We ran PET-OMat-S (machine-learned potential) on Si3Ge5 [P-43m] and found that its bulk modulus is 69 GPa.

When 2H-GaCuO2(11-20) (7.6 Å thin film) is calculated with GGA-PBE, the electron affinity is 4.18 eV.

When Al4ZnCu(100) [I422] (12.2 Å thin film) is calculated with GGA-PBEsol, the density of states within about 0.2 eV of the Fermi level is 0.391 states/eV per atom.

We ran r²SCAN on RuMoSi [F-43m] and found that its volume is 16.1 Å³/atom.

We ran HSE06@PBE on ZnBeO2(110) [I-42d] (4.6 Å thin film) and found that its electron affinity is 3.26 eV.

We ran GGA-PBEsol on the (11-20) surface of RuCo [R-3m] (7.7 Å film) (remark: not the ground state) and found that its surface energy is 2.99 J/m2.

We ran GGA-PBEsol on anatase HfO2 and found that its volume is 13.8 Å³/atom. In experiments on HfO2 (P21/c), the volume is 11.53 Å³/atom (diffraction).

When BaFe2Se3 [Pnma] is calculated with r²SCAN (remark: not the ground state; doubtful: it includes the strain energy of another functional's geometry), the energy of formation is -0.98 eV/atom.

When the (001) surface of β-Ga2O3 [C2/m] (22.6 Å film) is calculated with LDA (remark: doubtful: it includes the strain energy of another functional's geometry), the surface energy is 1.50 J/m2.

We ran MACE-MPA-0 (machine-learned potential) on SnSi2S5O [P1] and found that its energy of formation is -0.78 eV/atom.

When CoRhV2Ge2(100) [Pmn21] (5.6 Å thin film) is calculated with r²SCAN, the surface energy is 2.02 J/m2.

When In3PSb2(010) [Imm2] (6.7 Å thin film) is calculated with LDA, the electron affinity is 4.69 eV.

When TiZrSr2O6 [I4/m] is calculated with GGA-PBE, the energy of formation is -3.35 eV/atom.

When Ga substituting for Au in Ti2PdAu [Pmm2] (12.5% Ga) is calculated with GGA-PBEsol, the density of states within about 0.4 eV of the Fermi level is 1.105 states/eV per atom.

When Sc5YN6(100) [C2/m] (13.8 Å thin film) is calculated with r²SCAN, the ionization energy is 3.94 eV.

When rutile IrO2(001) (4.7 Å thin film) is calculated with GGA-PBEsol, the surface energy is 2.92 J/m2.

When orthorhombic ZnGeN2 [Pna21] is calculated with PET-OMat-S+D3(BJ) (machine-learned potential), the energy of formation is -0.34 eV/atom.

We ran r2SCAN+rVV10 on a two-dimensional (2D) nanosheet of CdI2-type HfSe2 (1L) and found that its electron affinity is 4.98 eV.

When Si3Ge3N8 [Pm] is calculated with GGA-PBEsol, the volume is 11.4 Å³/atom.

When rock salt KF(001) (10.6 Å thin film) is calculated with PBE+D3, the ionization energy is 6.03 eV. Experiment gives KF (Fm-3m) an ionisation energy of 10.44 eV (photoelectric threshold).

When Cu2AgNi [P-3m1] is calculated with MACE-MPA-0 (machine-learned potential), the lowest optical phonon at the zone centre (negative if imaginary) is 56.51 cm⁻¹.

When TiTlPSe5 [C2/m] is calculated with GGA-PBE (remark: doubtful), the mean electron mass is 1.20 m_e.

We ran mBJ on Sn2BiNaO6 [R3] and found that its hole mass (harmonic mean over directions) is 2.045 m_e.

We ran GGA-PBEsol on a W_{Ta}^{0} center in WTaN2 [P3m1] (-1.2% biaxial strain in the (0001) plane, 36-atom supercell) and found that its density of states within about 0.4 eV of the Fermi level is 0.397 states/eV per atom.